Computed values

Crystal; Space group; System; experiment; Theory; Computed band gap [eV]
orthorhombic LaYCo; #71; at a pressure of 4 GPa; -; PBEsol; 0.0
cubic BaSi2; #212; under uniaxial strain of +1.5% in the [001] direction, other dimensions fixed; unstrained BaSi2 (orthorhombic BaSi2 type, Pnma): band gap 1.3 eV (300 K, indirect); HSE06; 0.3
Ga2Al3As3Sb2; Imm2; -; -; r2SCAN; 1.1
orthorhombic ZrNbSi; #46; in the ZrWSi lattice; -; HSE06; 0.0
hexagonal MnAgGa; #194; -; -; PBEsol; 0.0
cubic RuAgZnSn; #216; in the RuRhZnSn lattice; -; HSE06; 0.0
NbRuCo2; P4/mmm; +3% shear strain between [001] and [110]; -; HSE06; 0.0
SnGeSe4; C2/m; +0.75% biaxial strain in the (100) plane; -; HSE06+D3(BJ); 0.9
Ag2CuTaTe4; P-42m; -; -; B1WC; 2.0
stannite-type Cu2HgGeS4; -; +1.12% [001]/[110] shear strain; unstrained Cu2HgGeS4 (high-temperature orthorhombic, Pmn21): band gap 1.6 eV; r2SCAN; 0.3
monoclinic Ca2Si3O8; #12; in the Ca2Ge3O8 lattice; -; HISS+SOC; 6.6
Hf3Ru2Cu; P4/mmm; -; -; LDA; 0.0
monoclinic Ag3Al5; #10; -; -; rev-vdW-DF2; 0.0
tetragonal Pt4Ta3Nb; #139; in the Pt4NbV3 lattice; -; HSE06; 0.0
triclinic WTiZrSnS8; #2; -; -; N12; 0.0
orthorhombic LaYRhGe; #38; -; -; r2SCAN; 0.0
monoclinic Ga4AlAs3N2; #5; -; -; HSE06; 1.3
β-GaSe; -; under uniaxial strain of +1.5% in the [1-100] direction, other dimensions fixed; unstrained GaSe (P63/mmc): band gap 2.0 eV; HSE06+D3; 1.8
orthorhombic ZrB; #63; -; ZrB (cubic, Fm-3m): band gap 0 eV (a metal, no gap); HSE06; 0.0
tetragonal LaAuPdGe2; #119; -; -; r2SCAN+D3(BJ)-ATM; 0.0
rhombohedral HfTi2C2; #166; -; -; HSE06; 0.0
orthorhombic Mo2PdIr5; #38; -; -; HSE06; 0.0
trigonal Sr3OTe2; #164; -; -; MS2; 1.6
PtPbBiO6; P312; +2.4% biaxial strain in the (0001) plane, other dimensions held; -; HSE06; 0.0